Simulation summary

Compound & Symmetry & System & Theory & Result & measured \\
\hline
HfZrO4 & Pc & - & PBEsol & lattice constant a 5.048 Å; lattice constant b 5.026 Å; lattice constant c 5.231 Å; density 8.351 g/cm³; mean distance to the nearest neighbour 2.060 Å; β of the conventional cell 90.19 ° & - \\
Si2GeC & P63mc & +1.5% biaxial strain in the (0001) plane & PBE & lattice constant a 3.530 Å; lattice constant c 11.85 Å; density 3.659 g/cm³; mean distance to the nearest neighbour 2.066 Å; shortest distance from Ge to its first shell of neighbours 2.302 Å; longest distance from Ge to its first shell of neighbours 2.399 Å & - \\
rhombohedral ordered Sc$_{0.6}$In$_{0.4}$N & R$\bar{3}$m, no. 166 & +0.8% biaxial strain in the (0001) plane & PBEsol & lattice constant a 3.247 Å; lattice constant c 39.02 Å; density 6.075 g/cm³; mean distance to the nearest neighbour 2.271 Å; shortest distance from In to its first shell of neighbours 2.314 Å; longest distance from In to its first shell of neighbours 2.317 Å & - \\
trigonal AlGa$_{2}$B$_{3}$N$_{6}$ & P3m1, no. 156 & - & PBE+D3(BJ) & lattice constant a 2.872 Å; lattice constant c 20.04 Å; density 3.280 g/cm³; mean distance to the nearest neighbour 1.683 Å & - \\
orthorhombic SiO$_{2}$ & Cmce, no. 64 & +0.5% uniaxial strain along [010] & PBEsol & lattice constant a 9.086 Å; lattice constant b 10.25 Å; lattice constant c 9.002 Å; density 1.903 g/cm³; mean distance to the nearest neighbour 1.612 Å; shortest distance from O to its first shell of neighbours 1.610 Å & unstrained SiO2 (amorphous, fused quartz fiber): density 2.2 g/cm³ \\
MgZn2Te3 & Cm & +2% uniaxial strain along [100] & r2SCAN & lattice constant a 16.69 Å; lattice constant b 4.376 Å; lattice constant c 10.44 Å; density 4.876 g/cm³; mean distance to the nearest neighbour 2.679 Å; shortest distance from Mg to its first shell of neighbours 2.751 Å & - \\
TeSe & P3221 & +1.6% biaxial strain in the (0001) plane & PBE+D3(BJ) & lattice constant a 4.234 Å; lattice constant c 11.01 Å; density 6.023 g/cm³; mean distance to the nearest neighbour 2.671 Å; shortest distance from Te to its first shell of neighbours 2.671 Å; longest distance from Te to its first shell of neighbours 2.671 Å & - \\
monoclinic ordered W$_{0.5}$Mo$_{0.5}$S$_{0.75}$Te$_{1.25}$ & Pm, no. 6 & - & r2SCAN+D3(BJ) & lattice constant a 5.835 Å; lattice constant b 3.389 Å; lattice constant c 13.97 Å; density 7.780 g/cm³; mean distance to the nearest neighbour 2.533 Å; β of the conventional cell 92.06 ° & - \\
tetragonal ordered Hf$_{0.5}$Zr$_{0.25}$Ti$_{0.25}$O$_{2}$ & P$\bar{4}$2m, no. 111 & -1% uniaxial strain along [110] & PBEsol & lattice constant a 5.019 Å; lattice constant c 5.043 Å; density 8.160 g/cm³; mean distance to the nearest neighbour 1.986 Å; shortest distance from Hf to its first shell of neighbours 2.065 Å; longest distance from Hf to its first shell of neighbours 2.319 Å & - \\
tetragonal K2SnCl6 & P4/mnc & -1.5% uniaxial strain along [001] & r2SCAN & lattice constant a 7.012 Å; lattice constant c 10.17 Å; density 2.721 g/cm³; mean distance to the nearest neighbour 2.629 Å; shortest distance from Sn to its first shell of neighbours 2.444 Å; longest distance from Sn to its first shell of neighbours 2.448 Å & unstrained K2SnCl6 (P4/mnc): a = 7.058, c = 9.978 Å (diffraction); unstrained K2SnCl6 (cubic, Fm-3m): density 2.71 g/cm³ \\
D019 Ti3Ga & P63/mmc & +0.75% uniaxial strain along [11-20] & r2SCAN & lattice constant a 5.678 Å; lattice constant c 4.613 Å; density 5.470 g/cm³; mean distance to the nearest neighbour 2.781 Å; shortest distance from Ti to its first shell of neighbours 2.773 Å; longest distance from Ti to its first shell of neighbours 2.954 Å & unstrained Ti3Ga (Ni3Sn type, P63/mmc): a = 5.75 Å \\
HfSi5C5Sn & P3m1 & at 5 GPa & PBEsol & lattice constant a 3.121 Å; lattice constant c 17.84 Å; density 5.493 g/cm³; mean distance to the nearest neighbour 1.950 Å; shortest distance from Si to its first shell of neighbours 1.828 Å; longest distance from Si to its first shell of neighbours 1.914 Å & - \\
SiGe & P3m1 & - & PBE & lattice constant a 3.961 Å; lattice constant c 9.705 Å; density 3.804 g/cm³; mean distance to the nearest neighbour 2.407 Å & - \\
Ge4Si5C5 & Cm & - & r2SCAN & lattice constant a 15.37 Å; lattice constant b 3.308 Å; lattice constant c 8.082 Å; density 4.255 g/cm³; mean distance to the nearest neighbour 1.916 Å; β of the conventional cell 111.2 ° & - \\
tetragonal Al$_{3}$YLa$_{2}$O$_{9}$ & P4/mmm, no. 123 & - & r2SCAN & lattice constant a 3.753 Å; lattice constant c 11.26 Å; density 6.196 g/cm³; mean distance to the nearest neighbour 2.021 Å; shortest distance from Y to its first shell of neighbours 2.604 Å; longest distance from Y to its first shell of neighbours 2.654 Å & - \\
trigonal Mo$_{3}$TiN$_{4}$ & P$\bar{3}$m1, no. 164 & +2% biaxial strain in the (0001) plane & LDA & lattice constant a 2.867 Å; lattice constant c 10.98 Å; density 8.326 g/cm³; mean distance to the nearest neighbour 2.140 Å; shortest distance from Ti to its first shell of neighbours 2.156 Å; longest distance from Ti to its first shell of neighbours 2.156 Å & - \\